Calculated properties

PET-OMat-S (machine-learned potential) gives Ba2LaTaO6 (space group R-3, #148) (at 6 gigapascals) a volume of 15.8 Å³/atom. DFT-PBEsol predicts that SbIn3S4Te2 (space group Cm) has a volume of 31.2 Å³/atom. MACE-MPA-0 (machine-learned potential) gives BeZn4S3Se2 (space group R3m) a volume of 20.4 Å³/atom. MACE-MPA-0 (machine-learned potential) predicts that Ge2ZrSnO6 (space group P4/mmm, #123) has a volume of 13.9 Å³/atom. DFT-r2SCAN predicts that Nb3W4Mo (space group P4/mmm, #123) (uniaxial strain ε = -1% along [110]) has a volume of 16.5 Å³/atom. PET-OMat-S (machine-learned potential) gives Eu2Co3RuSi4 (space group C222, #21) a volume of 16.1 Å³/atom. DFT (LDA) predicts that Cd8Al (space group I4/mmm, #139) has a volume of 19.7 Å³/atom. DFT-r2SCAN gives Cd2Zn4Se3S3 (space group P1, #1) a volume of 22.9 Å³/atom. DFT (LDA) predicts that BaY2N2 (space group I4/mmm) has a volume of 20.9 Å³/atom. optB88-vdW gives WMoGeSi3 (space group P4mm, #99) a volume of 14.3 Å³/atom. Measurements on ZnPo (F-43m) find a volume of 31.39 Å³/atom (diffraction). DFT-HSE06 gives ZnPo (space group F-43m) a volume of 32.1 Å³/atom. PET-MAD-S 1.6 (machine-learned potential) gives In4Ga2P5As (space group P3m1, #156) (uniaxial strain ε = +4.5% along [1-100]) a volume of 24.8 Å³/atom. MACE-MPA-0+D3(BJ) (machine-learned potential) gives SrMnIn3 (space group Pm-3m, #221) (uniaxial strain ε = +1% along [001]) a volume of 26.4 Å³/atom. PET-OMAD-S (machine-learned potential) predicts that CaMgPd2Si2 (space group P-3m1) (+0.5% uniaxial strain along [11-20]) has a volume of 17.8 Å³/atom. DFT (LDA) gives AlB4NP4 (space group R3m, #160) (at 5 gigapascals) a volume of 11.0 Å³/atom. DFT-r2SCAN gives SrAlGeH (space group P3m1, #156) a volume of 19.4 Å³/atom. DFT-PBEsol gives Ge5Si4C (space group Imm2, #44) ((001) in-plane biaxial strain of +3%) a volume of 19.7 Å³/atom. r²SCAN+SOC gives VPt4Si5 (space group P3m1) a volume of 16.1 Å³/atom. DFT-r2SCAN predicts that La3Ag2NiGa2Sn (space group Cm) has a volume of 23.3 Å³/atom. In experiments on C2H6Zn (P21/c) at ambient pressure, the volume is 10.61 Å³/atom (150 K, diffraction). r²SCAN+rVV10 gives C2H6Zn (space group P2_1/c, #14) (at 2 gigapascals) a volume of 8.0 Å³/atom. DFT-PBEsol gives BaNb5O8 (space group P4/m) (+0.75% biaxial strain in the (001) plane) a volume of 12.8 Å³/atom. MACE-MPA-0 (machine-learned potential) predicts that Ba2Mg4Si3GeO14 (space group Pm, #6) has a volume of 14.9 Å³/atom. r²SCAN+D3(BJ) predicts that Ti3ZrS3Se5 (space group Cm, #8) has a volume of 21.7 Å³/atom. EAM (force field) predicts that Ag8Co (space group I4/mmm, #139) (remark: not the ground state) has a volume of 16.4 Å³/atom.